Simulation summary

Compound	measured	Theory	Remark	ω$_{max}$(Γ) [1/cm]
cubic tricobalt tetroxide	highest zone-centre phonon 688 cm⁻¹ (cubic spinel, powder, Raman spectroscopy)	AM05	without LO-TO splitting	629
δ-titanium nitride	-	B3LYP	without LO-TO splitting	509